Calculated properties

Compound & Symmetry & Functional & Remark & Result & measured \\
\hline
Li3Sb & Fm-3m & SevenNet-0 (machine-learned potential) & - & arithmetic mean of the Voigt and Reuss shear moduli 14.97 GPa; VRH Young's modulus 39.79 GPa; elastic constant C11 46.06 GPa; elastic constant C12 35.14 GPa; elastic constant C44 28.58 GPa & - \\
Ga3PSb2 & I-4m2 & PBEsol & - & arithmetic mean of the Voigt and Reuss shear moduli 35.65 GPa; VRH Young's modulus 89.18 GPa; elastic constant C11 113.6 GPa; elastic constant C12 22.77 GPa; elastic constant C13 42.55 GPa; elastic constant C33 93.63 GPa & - \\
cadmium(II) oxide & F-43m & LDA & - & arithmetic mean of the Voigt and Reuss shear moduli 15.30 GPa; VRH Young's modulus 43.99 GPa; elastic constant C11 126.1 GPa; elastic constant C12 113.7 GPa; elastic constant C44 27.56 GPa & - \\
Na6SbBi & P-6m2 & PET-MAD-S 1.6 (machine-learned potential) & - & arithmetic mean of the Voigt and Reuss shear moduli 10.68 GPa; VRH Young's modulus 27.17 GPa; elastic constant C11 42.62 GPa; elastic constant C12 15.77 GPa; elastic constant C13 5.27 GPa; elastic constant C33 41.92 GPa & - \\
AlN & Fm-3m & r2SCAN & - & arithmetic mean of the Voigt and Reuss shear moduli 243.5 GPa; VRH Young's modulus 565.5 GPa; elastic constant C11 476.6 GPa; elastic constant C12 179.4 GPa; elastic constant C44 339.0 GPa & AlN (P63mc): shear modulus = 127 GPa (typical polycrystalline ceramic, density 3.23 g/cm3); AlN (hexagonal, P63mc): Young's modulus = 330 GPa \\
LiNaTa2O6 & P4/mmm & SevenNet-l3i5+D3(BJ) (machine-learned potential) & - & arithmetic mean of the Voigt and Reuss shear moduli 101.9 GPa; VRH Young's modulus 261.5 GPa; elastic constant C11 455.6 GPa; elastic constant C12 73.76 GPa; elastic constant C13 72.57 GPa; elastic constant C33 459.5 GPa & - \\
niobium phosphide & I41md & CHGNet 0.3.0 (machine-learned potential) & - & arithmetic mean of the Voigt and Reuss shear moduli 36.72 GPa; VRH Young's modulus 102.3 GPa; elastic constant C11 214.7 GPa; elastic constant C12 134.9 GPa; elastic constant C13 137.4 GPa; elastic constant C33 189.5 GPa & C11 = 350 GPa (tetragonal non-centrosymmetric, single crystal, 77 K, ultrasound pulse-echo), C33 = 280 GPa (tetragonal, 1.8 K, ultrasound pulse-echo with density) \\
V2Ir3Cu3 & P-4m2 & PET-OMat-S (machine-learned potential) & - & arithmetic mean of the Voigt and Reuss shear moduli 81.43 GPa; VRH Young's modulus 217.2 GPa; elastic constant C11 288.2 GPa; elastic constant C12 188.0 GPa; elastic constant C13 171.6 GPa; elastic constant C33 317.4 GPa & - \\
NaCrO2 & C2/m & PET-OMat-S (machine-learned potential) & doubtful & arithmetic mean of the Voigt and Reuss shear moduli 79.64 GPa; VRH Young's modulus 195.9 GPa; VRH Poisson's ratio 0.230; speed of sound (longitudinal, polycrystalline) 7.413 km s⁻¹; polycrystalline transverse sound velocity 4.391 km s⁻¹; θ_D from elastic constants 656.0 K & - \\
CoCuAl & F-43m & SevenNet-0 (machine-learned potential) & - & arithmetic mean of the Voigt and Reuss shear moduli 9.10 GPa; VRH Young's modulus 26.54 GPa; elastic constant C11 112.9 GPa; elastic constant C12 101.8 GPa; elastic constant C44 12.64 GPa; VRH Poisson's ratio 0.458 & - \\
InGaN2 & P3m1 & PBE & - & arithmetic mean of the Voigt and Reuss shear moduli 69.31 GPa; VRH Young's modulus 178.2 GPa; elastic constant C11 231.1 GPa; elastic constant C12 92.94 GPa; elastic constant C13 79.28 GPa & - \\
ScBi2AlO6 & R3 & SevenNet-l3i5 (machine-learned potential) & - & arithmetic mean of the Voigt and Reuss shear moduli 55.22 GPa; VRH Young's modulus 141.5 GPa; elastic constant C11 220.6 GPa; elastic constant C12 106.8 GPa; elastic constant C13 47.88 GPa; elastic constant C33 156.8 GPa & - \\
Y6GaAlN8 & C2/m & PET-MAD-S 1.6+D3(BJ) (machine-learned potential) & - & arithmetic mean of the Voigt and Reuss shear moduli 88.42 GPa; VRH Young's modulus 226.2 GPa & - \\
Sc3Al2N5 & Immm & PET-OMat-S (machine-learned potential) & - & arithmetic mean of the Voigt and Reuss shear moduli 145.9 GPa; VRH Young's modulus 355.2 GPa & - \\
cadmium gallate & R3m & GFN1-xTB (tight binding) & doubtful: the cell is unstable against strain in DFT & arithmetic mean of the Voigt and Reuss shear moduli 11.54 GPa; VRH Young's modulus 32.20 GPa; elastic constant C11 112.2 GPa; elastic constant C12 75.76 GPa; elastic constant C13 26.73 GPa; elastic constant C33 49.67 GPa & - \\
alpha-LiBi & - & PET-MAD-S 1.6 (machine-learned potential) & - & arithmetic mean of the Voigt and Reuss shear moduli 11.64 GPa; VRH Young's modulus 31.56 GPa; elastic constant C11 90.42 GPa; elastic constant C12 19.26 GPa; elastic constant C13 19.82 GPa; elastic constant C33 45.19 GPa & - \\